Calculated properties

* Zn2SeTe (P-4m2): Stillinger-Weber (force field) shear modulus (Hill average) 31.72 GPa, Young's modulus (Hill average) 83.41 GPa, energy relative to the R3m structure -7.89 meV/atom, Poisson's ratio (Hill average) 0.315, longitudinal speed of sound in a polycrystal 4.637 km/s, transverse speed of sound in a polycrystal 2.410 km/s
* In2CO (R-3m): SevenNet-l3i5 (machine-learned potential) shear modulus (Hill average) 34.16 GPa, Young's modulus (Hill average) 92.43 GPa, elastic constant C11 185.1 GPa, elastic constant C12 87.66 GPa, elastic constant C13 58.90 GPa, elastic constant C33 167.3 GPa
* nickel monosilicide (NiSi) (Pmmn): PET-OMat-S (machine-learned potential) volume 11.6 Å³ per atom; vs expt.: NiSi (Pnma): volume = 12.15 Å³/atom (diffraction)
* InGaAlSb3 (P3m1), +1% biaxial strain in the (0001) plane: AM05 energy relative to the unstrained cell 1.583 meV/atom, mean in-plane stress, positive in tension 0.997 GPa
* ZrSi2C3 (P3m1): PBE density 4.088 g/cm³, mean distance to the nearest neighbour 1.959 Å, lattice constant a 3.246 Å, lattice constant c 16.33 Å, mean distance from the Zr site to its 4 nearest neighbours 2.135 Å
* ordered Ba0.5Ca0.5Sb2 (Pm), +0.8% isotropic strain within the (001) plane: PBEsol volume 30.9 Å³ per atom
* Fe3CoB4 (Pm): BLYP density of states within about 0.2 eV of the Fermi level 0.688 states/eV per atom, spin polarisation near the Fermi level -69.36 %, largest spin moment on one atom 1.295 μB
* zinc-blende indium(III) arsenide (F-43m), uniaxial strain ε = -1% along [111]: PBEsol calculated band gap 0.00 eV; vs expt.: unstrained InAs (sphalerite, F-43m): band gap = 0.36 eV (at Γ)
* sulphur (S) (P3_121): PBE (remark: doubtful) hole mass (harmonic mean over directions) 2.504 m_e
* CdHgZn2S4 (P3m1), under 4 GPa pressure: PBE hole mass (harmonic mean over directions) 0.340 m_e
* Y3VO6 (Cmc2_1): r2SCAN largest spin moment on one atom 1.800 μB
* PbSn2O3 (P4/nmm): HSE06 calculated smallest direct gap 2.015 eV